DFT results

Pd2Pt (P-3m1, No. 164), ε_biax = +3% in the (0001) plane, all other strains zero by EAM (force field) → frequency of the lowest Γ-point optical mode (negative values denote imaginary frequencies) 56.38 1/cm
Ni5Zr (Cmmm, No. 65) by DFT-r2SCAN → frequency of the lowest Γ-point optical mode (negative values denote imaginary frequencies) 134.4 1/cm
Ca3Al2Te6 (R3) by DFT-r2SCAN → frequency of the lowest Γ-point optical mode (negative values denote imaginary frequencies) 20.78 1/cm
In2BNP2 (Cm, No. 8) by MACE-MPA-0 (machine-learned potential) → frequency of the lowest Γ-point optical mode (negative values denote imaginary frequencies) 67.37 1/cm
calcium ferrate(IV) (Pm-3m, No. 221), with the lattice vectors of BaFeO3 by DFT-PBEsol → frequency of the lowest Γ-point optical mode (negative values denote imaginary frequencies) -84.34 1/cm
AgNaSn2I6 (R3) by DFT-HSE06 → frequency of the lowest Γ-point optical mode (negative values denote imaginary frequencies) 12.89 1/cm
CdTl4P4S (R3m) by DFT-PBEsol → frequency of the lowest Γ-point optical mode (negative values denote imaginary frequencies) 24.94 1/cm
ordered KNaS0.5Se0.5 (P4mm, No. 99) by PET-OMat-S (machine-learned potential) → frequency of the lowest Γ-point optical mode (negative values denote imaginary frequencies) 74.50 1/cm
Ag3Pt (Pm-3m, No. 221), under uniaxial strain of +2% in the [001] direction, other dimensions fixed by MACE-MPA-0 (machine-learned potential) → frequency of the lowest Γ-point optical mode (negative values denote imaginary frequencies) 91.51 1/cm
CoNaF6 (R-3, No. 148) by CHGNet 0.3.0 (machine-learned potential) → frequency of the lowest Γ-point optical mode (negative values denote imaginary frequencies) 42.86 1/cm
Rh5W3 (Amm2, No. 38), external pressure of 3 GPa by DFT-r2SCAN → frequency of the lowest Γ-point optical mode (negative values denote imaginary frequencies) 98.23 1/cm
SnY2Se4 (C2/m, No. 12) by MACE-MPA-0 (machine-learned potential) → frequency of the lowest Γ-point optical mode (negative values denote imaginary frequencies) 30.57 1/cm
Nb2TaCN2 (Amm2, No. 38) by PET-OMat-S (machine-learned potential) → frequency of the lowest Γ-point optical mode (negative values denote imaginary frequencies) 177.8 1/cm
CdI2-type tin diselenide, [0001] axis strained uniaxially by -1% by r²SCAN+D3(BJ) → frequency of the lowest Γ-point optical mode (negative values denote imaginary frequencies) 124.6 1/cm, isotropic average of the lattice thermal conductivity tensor at 300 K 6.745 W m-1 K-1, κ_ph(300 K) perpendicular to the c axis 9.234 W m-1 K-1, lattice contribution to the c-axis thermal conductivity at 300 K 1.765 W m-1 K-1, orientation-averaged phonon thermal conductivity at 300 K for isotopically pure material 6.869 W m-1 K-1 [experiment: unstrained SnSe2 (P-3m1): thermal conductivity 0.9 W/(m K) (single crystal, along c, 300 K, laser flash), thermal conductivity 6.9 W/(m K) (single crystal, in the basal plane, 300 K, laser flash)]
potassium lanthanum sulfide (R-3m, No. 166), [1-100] axis strained uniaxially by -1.5% by PBEsol+D3 → frequency of the lowest Γ-point optical mode (negative values denote imaginary frequencies) 99.85 1/cm
Zn3Cd4S5Te2 (R3m, No. 160), external pressure of 1.5 GPa by Stillinger-Weber (force field) → frequency of the lowest Γ-point optical mode (negative values denote imaginary frequencies) 31.02 1/cm
LaNaSSe (R3m, No. 160) by DFT-PBEsol → frequency of the lowest Γ-point optical mode (negative values denote imaginary frequencies) 108.6 1/cm, average electronic part of the relative permittivity 5.743, isotropic average of the lattice thermal conductivity tensor at 300 K 2.580 W m-1 K-1, κ_ph(300 K) perpendicular to the c axis 3.313 W m-1 K-1, lattice contribution to the c-axis thermal conductivity at 300 K 1.114 W m-1 K-1, orientation-averaged phonon thermal conductivity at 300 K for isotopically pure material 2.598 W m-1 K-1
iron(III) niobate (Pnc2, No. 30) by SevenNet-0 (machine-learned potential) (remark: not the ground state) → frequency of the lowest Γ-point optical mode (negative values denote imaginary frequencies) 114.9 1/cm
ZnScMg (P-62m, No. 189) by DFT-r2SCAN → frequency of the lowest Γ-point optical mode (negative values denote imaginary frequencies) 115.0 1/cm
RaS2 (C2/c, No. 15), -0.8% (001) biaxial strain by DFT-r2SCAN → frequency of the lowest Γ-point optical mode (negative values denote imaginary frequencies) 50.72 1/cm
Pt2Zr2Ca (I4/mmm, No. 139) by HSEsol → frequency of the lowest Γ-point optical mode (negative values denote imaginary frequencies) 108.0 1/cm
BiZr2NaTe2 (R-3m, No. 166), external pressure of 3 GPa by DFT-PBEsol → frequency of the lowest Γ-point optical mode (negative values denote imaginary frequencies) 78.54 1/cm
ordered In0.5Ga0.5P0.5Sb0.5 (R3m, No. 160), under uniaxial strain of +3.6% in the [0001] direction, other dimensions fixed by DFT-PBEsol → frequency of the lowest Γ-point optical mode (negative values denote imaginary frequencies) 34.20 1/cm
hafnium digermanide (Cmcm, No. 63) by DFT-r2SCAN → frequency of the lowest Γ-point optical mode (negative values denote imaginary frequencies) 77.59 1/cm